DFT results

[GGA-PBEsol] Y3LuSb2Te2 [Cm]: enthalpy of formation = -1.3 eV/atom
[HSE] B2 CoAl [Pm-3m], +3% shear strain between [001] and [110]: minimum optical phonon frequency ω_min at the Γ point (imaginary modes negative) = 319.3 cm^-1
[r²SCAN] AgInSe2 (AISe) [R-3m, #166], +0.75% isotropic strain within the (11-20) plane (remark: without LO-TO splitting): ω_max(Γ) = 174 cm^-1 [measured: unstrained AgInSe2 (I-42d): highest zone-centre phonon = 219 cm⁻¹ (single crystal, polarised far-infrared reflectivity at room temperature)]
[GGA-PBEsol] CsI2O6Rb [Pm, #6]: average volume per atom = 19 A^3/atom
[HSE] Ag2GeHgS4 [I-42m, #121]: enthalpy of formation = -0.3 eV/atom
[EV93] Mg3HgS4 [P-43m], +3% biaxial strain in the (110) plane, other dimensions held: computed E_g^dir = 2.249 eV
[rSCAN] GaAg3 [P-6m2], on the lattice of AuAg3: computed band-gap energy = 0.0 eV
[HSE] Sb2ScSi2Zr [P4mm, #99]: elastic stiffness constant C33 = 188.6 GPa, elastic stiffness constant C44 = 84.11 GPa, polycrystalline Poisson's ratio ν (Hill average) = 0.185, longitudinal sound velocity v_l (polycrystalline) = 5.847 km/s, shear sound speed (polycrystalline) = 3.633 km/s, θ_D from the mean sound velocity = 437.2 K